vdW-DF3-opt1 gives ZnMoN2 (P63mc) a formation energy from the elements of -0.52 eV atom⁻¹.

vdW-DF3-opt2 predicts that Sc2TiCu (P4/mmm) has an electronic DOS in a window of about ±0.2 eV centered on the Fermi energy of 1.107 states/eV per atom and an avg. Fermi velocity vF of 2.516 10⁵ m/s.

HSE06 gives Sr2PbO4 (I4/mmm) a formation energy from the elements of -2.01 eV atom⁻¹. As measured, Sr2PbO4 (Pbam) has a formation enthalpy of -1565 kJ/mol (powder, 298.15 K, isoperibol solution calorimetry in 6M HCl).

PBEsol gives ordered Cs2Tl2Te2Se0.5S0.5 (P-1) ((001) biaxial strain, ε = -2.25%) an atomic volume of 40.2 Å3/atom.

r2SCAN gives Sr2MnWO6 (P21/c) (remark: not the ground state) a Voigt–Reuss–Hill shear modulus of 62.95 GPa, an aggregate Young's modulus Y (VRH) of 164.4 GPa, a maximum local spin moment of 4.308 μB, a Poisson's ratio (Voigt–Reuss–Hill average) of 0.305, a polycrystalline P-wave velocity of 5.844 km s⁻¹ and a vt (polycrystal) of 3.093 km s⁻¹. In the lab, it shows an ordered moment of 4.54 μB (for Mn, 2.4 K, neutron powder diffraction).

MACE-MPA-0 (machine-learned potential) gives NbCo4Pt (F-43m) a Voigt–Reuss–Hill shear modulus of 88.09 GPa, an aggregate Young's modulus Y (VRH) of 232.9 GPa, a single-crystal elastic constant C11 of 332.5 GPa, a single-crystal elastic constant C12 of 160.5 GPa, a single-crystal elastic constant C44 of 89.51 GPa and a Poisson's ratio (Voigt–Reuss–Hill average) of 0.322.

LDA predicts that ordered Si0.5Sn0.5 (P3m1) has an atomic volume of 26.2 Å3/atom.

PBEsol predicts that Rb2TlAlCl6 (P4/mmm) has an atomic volume of 30.4 Å3/atom.

WC gives an ultrathin sheet of SnZnSe2 (in-plane εxx = εyy = +3.6%) a calculated band gap of 0.85 eV.

B1WC gives In4GeP2Te (I-42m) a calculated minimum direct band gap of 0.559 eV.

HISS predicts that Sc3Cu4 (I4/mmm) (-1.6% biaxial strain in the (001) plane) has a calculated band gap of 0.00 eV.

PBEsol gives Ti3Cr2C2N3 (I4mm) (under 4 GPa pressure) (remark: doubtful) a spin polarisation near the Fermi level of 1.44 %.

r2SCAN gives Co3IrNi4 (P4/mmm) an atomic volume of 11.3 Å3/atom.

PBEsol predicts that HfZr2NiSi4 (Pm) has a formation energy from the elements of -0.68 eV atom⁻¹.

LDA gives ScPtCuGa (F-43m) an electronic DOS in a window of about ±0.2 eV centered on the Fermi energy of 0.474 states/eV per atom and an avg. Fermi velocity vF of 5.561 10⁵ m/s.

Stillinger-Weber (force field) gives ordered Cd0.8Zn0.2Se0.2Te0.8 (I-4m2) a single-crystal elastic constant C44 of 24.20 GPa, a Poisson's ratio (Voigt–Reuss–Hill average) of 0.300, a polycrystalline P-wave velocity of 3.595 km s⁻¹, a vt (polycrystal) of 1.922 km s⁻¹ and a Debye temperature from elastic wave velocities of 202.4 K.

MACE-MPA-0+D3(BJ) (machine-learned potential) gives Ge6H22N2O6P2 (P21/c) a formation energy from the elements of -0.60 eV atom⁻¹.

LDA gives In4Al3PAs6 (R3m) a reciprocal of the direction-averaged inverse hole effective mass of 0.094 m₀.

HSE06 gives Rb2KCrI6 (P-3m1) a calculated band gap of 2.09 eV.

r2SCAN gives LaCoNiAs2 (P4/nmm) an atomic volume of 16.7 Å3/atom.

PBEsol+DMFT gives Ta3VC2P2 (P-3m1) a long-time d-shell moment in the paramagnet (maximum over sites) of 0.173 μB, a largest instantaneous d-shell magnetic moment of 1.796 μB and a quasi-particle mass in units of the bare band mass of 1.102.

PBEsol predicts that hexagonal Co3N ((11-20) biaxial strain, ε = -1.5%) has an ε⊥ (normal to the (11-20) plane) of 1.552 %.

PBEsol gives FePd4Si2 (R-3m) a net magnetization of 0.38 μ_B/atom.

MS-PBEl predicts that ReNi7 (Fm-3m) has a net magnetization of 0.44 μ_B/atom.

PBEsol predicts that Ca2CeIr (Cmcm) (remark: doubtful) has an electronic DOS in a window of about ±0.2 eV centered on the Fermi energy of 2.616 states/eV per atom.

DSH gives Zn2AlBiO6 (R3) a calculated minimum direct band gap of 2.781 eV and a median optical transition energy of 9.226 eV.

SevenNet-l3i5 (machine-learned potential) gives CoNi4 (I4/mmm) an atomic volume of 10.8 Å3/atom.

LDA gives CoRu5Sn6 (C2/m) (remark: doubtful) a net magnetization of 0.07 μ_B/atom.

HSE06 predicts that C3H9Br2IS (C2/c) (at 2 GPa) has a calculated minimum direct band gap of 3.508 eV.

PBEsol gives Mg2Y3Sn (P-3m1) a single-crystal elastic constant C33 of 122.1 GPa, a single-crystal elastic constant C44 of 25.38 GPa, a Poisson's ratio (Voigt–Reuss–Hill average) of 0.276, a polycrystalline P-wave velocity of 4.449 km s⁻¹, a vt (polycrystal) of 2.476 km s⁻¹ and a Debye temperature from elastic wave velocities of 278.0 K.

PET-OMAD-S (machine-learned potential) gives TaNbN (Cm) an atomic volume of 13.2 Å3/atom.

PET-MAD-S 1.6+D3(BJ) (machine-learned potential) gives CdAl4Sb4Se (R3m) an atomic volume of 28.9 Å3/atom.